Simulation summary

| formula | space group | system | functional | remark | result | experiment |
|---|---|---|---|---|---|---|
| LiH (lithium hydride) | Fm-3m | - | DFT (PBEsol) | - | average volume per atom 8 A^3/atom | volume 8.45 Å³/atom (diffraction) |
| normal spinel Mg2TiO4 | Fd-3m | neutral Mg vacancy, 28-atom cell | HSEsol | - | theoretical largest Eg near the Fermi energy 4.287 eV; theoretical highest occupied to lowest unoccupied eigenvalue gap 0.404 eV; total magnetization of the cell 2 Bohr magnetons; largest atomic spin magnetic moment 0.400 Bohr magnetons | - |
| α-quartz GeO2 | P3221 | - | MACE-MPA-0+D3(BJ) (machine-learned potential) | - | average volume per atom 14 A^3/atom | volume 13.54 Å³/atom (298 K, diffraction) |
| CaFe2PAs | I4mm | (100)-oriented surface, 7.7 Å film | DFT (PBE) | doubtful | work function φ 3.7 eV | - |
| ordered NiGe0.5Si0.5 | Pmm2 | (110)-oriented surface, 4.5 Å film | DFT (LDA) | - | D(E) averaged from about 0.2 eV below to about 0.2 eV above EF 0.410 states/eV per atom | - |
| Zr2TiPdSi4 | Pm | - | DFT (PBE) | - | D(E) averaged from about 0.4 eV below to about 0.4 eV above EF 0.550 states/eV per atom | - |
| NiSi (nickel monosilicide) | - | slab model of the (001) surface, about 14 Å thick | DFT (PBEsol) | - | work function φ 4.5 eV | - |
| Ag3Au5Zn8 | Pm-3m | - | DFT (PBE) | - | enthalpy of mixing ΔH_mix from the Pm-3m end members AgZn and AuZn -15.19 meV per atom | - |
| Y4InAlN6 | P3m1 | neutral Y vacancy (V_Y) (site 1 of 4), 36-atom cell, from the pure elements | DFT (PBEsol) | - | ΔEf 9.1 eV | - |
| Cd3ZnSSe3 | Cm | (010)-oriented surface, 6.2 Å film | WC | - | ionization potential (IP) 6.0 eV | - |
| ordered WS1.5Te0.5 | P3m1 | neutral S vacancy (V_S) (site 3 of 3), 24-atom cell, from the pure elements | PBE+D3(BJ) | - | ΔEf 3.8 eV | - |
| tetragonal silicon disulfide | - | As substitutional on S (As_S), 6.25% As | DFT (LDA) | - | total magnetization of the cell 1 Bohr magnetons; largest atomic spin magnetic moment 0.783 Bohr magnetons | - |
| Ta2NbAsO10 | Amm2 | - | DFT (LDA) | - | average volume per atom 15 A^3/atom | - |
| ordered Si0.5Sn0.5 | Imm2 | (100)-oriented surface, 4.2 Å film, hydrogen-capped | DFT (PBEsol) | - | ionization potential (IP) 4.9 eV | - |
| 2H-vanadium ditelluride | P63/mmc | - | rev-vdW-DF2 | - | average volume per atom 25 A^3/atom | VTe2 (C2/m): volume 24.47 Å³/atom (diffraction) |
| SiGe3N4O2 | P1 | - | DFT (PBEsol) | doubtful: it includes the strain energy of another functional's geometry | formation energy -0.9 eV per atom | - |
| WC-type niobium nitride | P-6m2 | - | DFT (PBEsol) | - | lattice parameter along the a axis 2.935 Å; c lattice constant 2.857 Å | a = 2.95 Å (WC type, Nb-rich limit of homogeneity range) |
| IrPt3 | Pm-3m | - | DFT (PBE) | - | D(E) averaged from about 0.4 eV below to about 0.4 eV above EF 1.483 states/eV per atom; intraband plasma frequency ωp (isotropic average) 7.861 eV; direction-averaged ρλ 4.242 10⁻¹⁶ Ω m²; ΔH_mix from the Fm-3m end members Pt and Ir 78.67 meV per atom | - |
| ordered CaSe0.5Te0.5 | R3m | (11-20)-oriented surface, 9.5 Å film | DFT (r2SCAN) | - | E_surf 0.4 J/m2 | - |
| GaAlO3 | R-3 | (11-20)-oriented surface, 7.4 Å film | PET-OMat-S+D3(BJ) (machine-learned potential) | - | E_surf 1.9 J/m2 | - |
| Au2Mg | I4/mmm | Zn substitutional on Mg (Zn_Mg), 20% Zn | LAK | - | D(E) averaged from about 0.4 eV below to about 0.4 eV above EF 0.267 states/eV per atom | - |
| Mg2Zn2S3Se | Pmm2 | - | DFT (LDA) | - | average electron effective mass 0.18 m₀ | - |
| GeSi11 | Pmm2 | neutral Si vacancy (V_Si) (site 3 of 7), 24-atom cell | DFT (LDA) | - | largest atomic spin magnetic moment 0.000 Bohr magnetons | - |
| MnBi2Se2Te2 | R3m | two-dimensional crystal, 1 layer | PBE+D3(BJ) | - | theoretical energy band gap 0.7 eV | - |